Computed values

formula & space group & case & experimental value & functional & calculated band gap [eV] \\
\hline
NaLiSe & F4̄3m, cubic & (001) in-plane biaxial strain of -0.75% & - & PBE0@PBE & 4.1 \\
w-BN & P6₃mc, hexagonal & (101̄0) in-plane biaxial strain of +1.5% & unstrained BN (hexagonal (h-BN), P63/mmc): band gap 5.8 eV (reflection) & GW (G0W0@PBE) & 6.7 \\
AlNbO₄ & Cmmm, orthorhombic & - & - & DFT-LDA & 1.4 \\
TiSnS₄ & - & two-dimensional crystal, keeping the ZrSnS₄ lattice & - & hybrid DFT (HSE06) & 1.1 \\
Mo₃VS₈ & Pmm2, orthorhombic & - & - & DFT-LDA & 0.0 \\
NbW2MoSe8 & Pmm2 & -1.5% uniaxial strain along [001] & - & PBE+D3(BJ) & 0.0 \\
TiO₂ & P4₂/nmc, tetragonal & keeping the ZrO₂ lattice & unstrained TiO2 (anatase, I41/amd): band gap 3.2 eV & hybrid DFT (HSE06) & 3.1 \\
Mg₄VN₄ & P4̄3m, cubic & - & - & DFT (PBE) & 0.0 \\
ordered Sn₀.₂₅Si₀.₇₅ & R3m, rhombohedral & - & - & DFT-LDA & 0.0 \\
InGa₂N₃ & P3m1, trigonal & +2.4% uniaxial deformation along [11̄00], cell otherwise fixed & - & HSE06@PBE & 1.4 \\
CdTaO3 & Pm-3m & - & - & DFT (PBE) & 0.0 \\
YAlO3 & R-3c & - & - & B3LYP+D3(BJ)-ATM & 7.2 \\
PtPdSi₂ & Pmn2₁, orthorhombic & +0.5% [100] uniaxial strain & - & DFT (PBEsol) & 0.0 \\
BaSrTi₂O₆ & P4/mmm, tetragonal & - & Ba0.5Sr0.5TiO3 (alloy, Pm-3m): optical gap 3.96 eV (film) & DFT (PBEsol) & 1.8 \\
Li₆NbAsO₈ & P2, monoclinic & - & - & PBE0@PBE & 5.9 \\
PbV₂O₆ & C2/m, monoclinic & - & PbV2O6 (Pnma): band gap 2.6 eV & rev-vdW-DF2 & 2.1 \\